- ordered Hf<sub>0.5</sub>Zr<sub>0.5</sub>O<sub>2</sub> (I-4m2): HSE06@PBE calculated energy gap 6.07 eV
- ZrSiO4 (Pmn21): r²SCAN V/N 10.3 A^3/atom [measured: ZrSiO4 (I41/amd): volume = 10.95 Å³/atom (diffraction)]
- TiSnS<sub>3</sub>Se (P3m1): PBE+D3(BJ) ΔE<sub>f</sub> -0.86 eV/atom
- HfTa2Nb2N5 (Amm2): r2SCAN+D3(BJ)-ATM (remark: doubtful: it includes the strain energy of another functional's geometry) energy measured from that of the I4mm ordering with an unlike-pair fraction of 40% 13.49 meV atom⁻¹
- NiO, sheet, -1.2% uniaxial strain in its plane, at right angles to a shortest lattice vector: PET-OMat-S (machine-learned potential) energy relative to the unstrained structure 0.768 meV atom⁻¹, uniaxial membrane stress (negative in compression) -0.569 N/m
- Cr<sub>5</sub>Te<sub>8</sub> (C2/m), +2% (001) biaxial strain: MACE-MPA-0 (machine-learned potential) (remark: doubtful: it relaxed to a cell whose proportions differ from the given one's by over 8%) V/N 26.5 A^3/atom
- HgSnSTe (R3m): r²SCAN electronic density of states near the Fermi level (within about 0.2 eV) 0.392 states/eV per atom, mean carrier speed at the Fermi energy 6.315 10⁵ m/s
- Cu<sub>4</sub>CoNiSn<sub>2</sub> (Amm2), ε_[001] = +2.4%, uniaxial: TPSS calculated energy gap 0.00 eV
- Ag<sub>2</sub>HgSn (F-43m): PBE+D3(BJ) V/N 20.8 A^3/atom
- As2Te3, sheet, -1.5% uniaxial strain along a shortest lattice vector: PET-MAD-S 1.6+D3(BJ) (machine-learned potential) energy relative to the unstrained structure 0.980 meV atom⁻¹, uniaxial membrane stress (negative in compression) -0.527 N/m
- Zn<sub>3</sub>GaAlO<sub>6</sub> (R3m), ε_[0001] = +3%, uniaxial: r²SCAN CBM effective mass 0.25 mₑ
- K<sub>3</sub>CuFeO<sub>4</sub> (Cmcm): r²SCAN largest local spin magnetic moment μ<sub>spin</sub> 2.740 μB